DFT results

Crystal & Symmetry & Case & Functional & Remark & Result & observed \\
\hline
NiCu3Ag2 & P-3m1 & - & vdW-DF-cx & - & DOS near E$_F$ (about ±0.2 eV) 0.465 states/eV per atom & - \\
Ag2 Ba2 O1 S3 & Fmmm, no. 69 & - & r²SCAN & - & average volume per atom 24.1 A^3/atom & - \\
caesium hexachloroniobate(V) (CsNbCl$_6$) & R$\bar{3}$, no. 148 & external pressure of 4 GPa & DD-PBE0+SOC & - & calculated VBM–CBM gap 4.00 eV & - \\
hexagonal Fe$_3$Sn & - & uniaxial strain ε = +1% along [1$\bar{1}$00] & GGA-PBEsol & - & net spin moment 1.65 μB per atom & Fe3Sn (P63/mmc): net moment = 1.7 μB/atom (at 2 K, by SQUID magnetometry, on a single crystal) \\
Au1 Ca1 Sb1 Sr1 & F$\bar{4}$3m, no. 216 & uniaxial strain ε = +0.75% along [100] & HSE & without LO-TO splitting & highest phonon wavenumber at q = 0 (without LO–TO splitting) 150 cm^-1 & - \\
Ga1 La1 O1 Se2 & Pbcm, no. 57 & - & HSE & - & Θ$_D$ (elastic) 298.7 K & - \\
C1 Ta1 V2 & Cmcm, no. 63 & - & LAK & doubtful: it includes the strain energy of another functional's geometry & formation energy per atom -0.41 eV per atom & - \\
C2 Hg1 N2 & I$\bar{4}$2d, no. 122 & external pressure of 2 GPa & HSEsol & - & calculated VBM–CBM gap 5.81 eV & - \\
Al1 Ga3 O4 & P1, no. 1 & - & GGA-PBEsol & - & G$_H$ 40.10 GPa; E$_{VRH}$ 103.2 GPa; highest Γ-point phonon frequency of the simulation cell 704.5 cm^-1; ΔE$_{mix}$ vs. Imm2 GaO and Imm2 AlO -23.19 meV/atom; Poisson's ratio (Voigt–Reuss–Hill average) 0.286; aggregate compressional wave velocity V$_P$ 5.721 km s⁻¹ & - \\
Al1 Fe1 Mn1 W1 & F$\bar{4}$3m, no. 216 & (001) plane strained biaxially by +2% & HSE & doubtful & calculated minimum vertical band gap 0.446 eV & - \\
KAuBr2 & P63/mmc & on the lattice of KAuCl2 & GGA-PBEsol & - & frequency of the lowest Γ-point optical mode (negative values denote imaginary frequencies) -25.05 cm^-1 & - \\
Bi1 Br4 S4 Sb3 & P1, no. 1 & - & r²SCAN+D3(BJ) & - & average electron effective mass 0.32 m_e & - \\